[DFT (PBEsol)] Zn3BeS4 (No. 156), biaxial ε∥ = -2%, (11-20) plane: conduction-band effective mass = 0.21 m₀
[DFT (r2SCAN)] MoCrN2 (No. 194): calculated VBM–CBM gap = 0.00 eV
[DFT (PBEsol)] ZnMgPI (No. 156), 8 GPa: harmonic mean of the directional hole effective masses = 0.580 m₀
[DFT (r2SCAN)] KScHf2O6 (Amm2): crystallographic density Dx = 6.546 g/cm³, average nearest-neighbor distance = 2.085 angstrom, unit cell dimension a = 8.136 angstrom, lattice parameter b = 5.659 angstrom, lattice parameter c = 5.918 angstrom, ⟨d⟩ from the Sc site to its 11 NNs = 2.695 angstrom
[DFT (LDA)] 8H-zinc sulfide, +4.5% strain applied along the [0001] axis: cell volume per atom = 19.4 Å³ per atom; vs observed: unstrained ZnS (8-layer polytype, P63mc): volume 19.71 Å³/atom (diffraction)
[rSCAN] TaHf6C7 (No. 12): N(E) within ~0.4 eV of EF = 0.156 states/eV per atom
[PBE+D3(BJ)] VScSe2Te2 (No. 187): unit cell dimension a = 3.689 angstrom, lattice parameter c = 11.99 angstrom, crystallographic density Dx = 5.980 g/cm³, average nearest-neighbor distance = 2.686 angstrom
[DFT (PBE)] InScSe3, 2D slab (remark: doubtful): electron affinity (EA) = 4.10 eV
[revPBE] AlGa2Sb3 (No. 119), with the lattice vectors of Ga2AlBi3: calculated VBM–CBM gap = 0.00 eV
[rigid-ion Morse (force field)] SnGeSi2O8 (No. 44), +1% strain applied along the [010] axis: total energy per atom referenced to zero strain = 1.114 meV atom⁻¹, axial stress under uniaxial loading (tensile positive) = 3.714 GPa
[LAK] VMg4N4 (No. 215), ferromagnetically ordered: cell volume per atom = 12.3 Å³ per atom
[DFT (PBE)] InSr2LiSb2 (No. 31), [010], [001] shear strain component = +2.25%: average nearest-neighbor distance = 3.074 angstrom, d_min(Li–first shell) = 2.819 angstrom, maximum first-shell bond length around lithium = 2.893 angstrom